Computed values

With optB86b-vdW, we obtain for DyAsTe in Pnma, no. 62 a volume per atom of 24.8 Å³/atom. Experimentally, DyAsTe (Pnma) has a volume of 24.71 Å³/atom (153 K, diffraction).
Calculations on Cu2TeCl2 in R3 with r2SCAN+rVV10 yield an enthalpy of formation of -0.46 eV/atom.
Calculations on Sb8O(NO3)(PO4)7 in Cm with G0W0 with spin-orbit coupling yield a computed energy gap of 4.73 eV.
Calculations on a (0001)-oriented surface of intermetallic Ti3Al in P6_3/mmc, no. 194 with DFT (r2SCAN) yield a CO adsorption energy (r2SCAN) of -3.269 eV.
Calculations on a (013)-oriented surface of intermetallic Pb5Bi3 in Amm2, no. 38 with r2SCAN+rVV10 (remark: perhaps lowered by a distortion) yield a γ_surf of 0.48 J/m2.
With HSE06, as a correction to r2SCAN, we obtain for a (011)-oriented surface of orthorhombic BaNb2O6 in C222_1, no. 20 (remark: from the mean of two faces 0.9 eV apart; about 1.0 eV less on a face of like energy) an E_vac − EC (HSE06) of 3.06 eV and a HSE06-calculated ionization energy (IE) of 7.66 eV.
With the study of doping limits (r2SCAN+rVV10, against HSE06's band edges), we obtain for Ag2ZnSnS4 in I-4 an n-type dopability limit below the conduction-band minimum (CBM) of 0.27 eV and an EF − EV at the p-type doping limit of 0.20 eV.
With DFT (r2SCAN), we obtain for KGe3P3 in Pmc2_1, no. 26 a shear elastic modulus of 15 GPa and a Young's modulus of 39 GPa.
With DFT (r2SCAN), we obtain for the zirconium nickel silicide Zr3Ni4Si4 in Immm, no. 71 a shear elastic modulus of 117 GPa and a Young's modulus of 289 GPa.
Calculations on scheelite-type CaMoO4 in I41/a with the study of doping limits (r2SCAN, against HSE06's band edges) yield an n-type dopability limit below the conduction-band minimum (CBM) of -0.37 eV and an EF − EV at the p-type doping limit of 1.25 eV.
Calculations on a (11-20)-oriented surface of yttrium bismuth oxide YBi3O6 in R-3, no. 148 with DFT (r2SCAN) yield a γ_surf of 0.32 J/m2.
Calculations on the barium nickel tungsten oxide Ba7NiW8O32 in P1, no. 1 with B3LYP yield a volume per atom of 17.4 Å³/atom.
With DFT (r2SCAN), we obtain for GaTi4N3 in P63/mmc an enthalpy of formation of -1.66 eV/atom.
Calculations on ZnInAlO4 in Cmcm with G0W0 with spin-orbit coupling yield a computed energy gap of 4.04 eV.
With DFT (r2SCAN), we obtain for AgCdInS3 in I-42d a ρ of 4.81 g/cc, a decomposition energy ΔEd (compound minus competing phases) of 3 meV per atom and a crystal binding energy relative to isolated atoms of 3.17 eV/atom.
Calculations on a (201)-oriented surface of intermetallic Ti3Mn2Rh in P4/mmm, no. 123 with DFT (r2SCAN) yield a workfunction of 3.72 eV.
With DFT (r2SCAN), we obtain for intermetallic Fe5Ga3 in Cmmm, no. 65 a magnetic moment per atom of 1.63 Bohr magnetons per atom.
Calculations on the calcium manganese fluoride Ca2MnF6 in P-3m1, no. 164 with r2SCAN+U yield a volume per atom of 12.8 Å³/atom.
Calculations on Ca4IrO6 in R-3c with DFT (r2SCAN) yield a ρ of 5.32 g/cc, a decomposition energy ΔEd (compound minus competing phases) of 30 meV per atom and a crystal binding energy relative to isolated atoms of 5.55 eV/atom.
Calculations on the B interstitial in cadmium zinc oxide Cd5ZnO6 in C2/m, no. 12 with DFT (r2SCAN) (remark: sensitive to the k-mesh, may include the filling of a band) yield a binding energy of a single interstitial B atom of 0.11 eV.
Calculations on a (201)-oriented surface of Mg4SiS6 in Cc, no. 9 with DFT (r2SCAN) yield a γ_surf of 0.54 J/m2.
With DFT (r2SCAN), we obtain for a (10-13)-oriented surface of platinum boride Pt2B in P6_3/mmc, no. 194 a workfunction of 5.21 eV.
Calculations on MgHf5N6 in C2/m with DFT (r2SCAN) yield a volume per atom of 11.4 Å³/atom.
Calculations on a (411)-oriented surface of intermetallic Fe7Os in Im-3m, no. 229 with DFT (r2SCAN) yield a γ_surf of 2.72 J/m2.